{"compound": "C28H22O2S4", "space_group": "P21/c", "system": "at 2 GPa", "method": "HSE06+D3(BJ)", "cell volume per atom [A^3/atom]": 9.4, "measured": "C28H22O2S4 (P21/c) at ambient pressure: volume = 10.96 Å³/atom (173 K, diffraction)"}
{"compound": "indium vanadate (InVO4)", "space_group": "Cmcm", "system": "at 15 GPa", "method": "mBEEF", "cell volume per atom [A^3/atom]": 10.9, "measured": "InVO4 (Cmcm) at ambient pressure: volume = 13.53 Å³/atom (diffraction)"}
{"compound": "MoWAl6", "space_group": "C2/m", "method": "PBEsol", "cell volume per atom [A^3/atom]": 14.9}
{"compound": "ScAl2SiNO", "space_group": "R-3m", "method": "MACE-MPA-0 (machine-learned potential)", "remark": "doubtful: it relaxed to a cell whose proportions differ from the given one's by over 8%", "cell volume per atom [A^3/atom]": 13.9}
{"compound": "CrMnAl2", "space_group": "P4/mmm", "method": "HSEsol", "remark": "doubtful", "cell volume per atom [A^3/atom]": 14.8}
{"compound": "HfRe2S3Se2Te", "space_group": "Cm", "system": "biaxially strained by -0.8% in the (001) plane", "method": "r2SCAN+rVV10", "cell volume per atom [A^3/atom]": 20.5}
{"compound": "MgLa2CrO6", "space_group": "R-3", "system": "+1.6% biaxial strain in the (0001) plane", "method": "LDA", "cell volume per atom [A^3/atom]": 11.4}
{"compound": "PtNi2", "space_group": "P-3m1", "method": "MACE-MPA-0 (machine-learned potential)", "cell volume per atom [A^3/atom]": 12.9}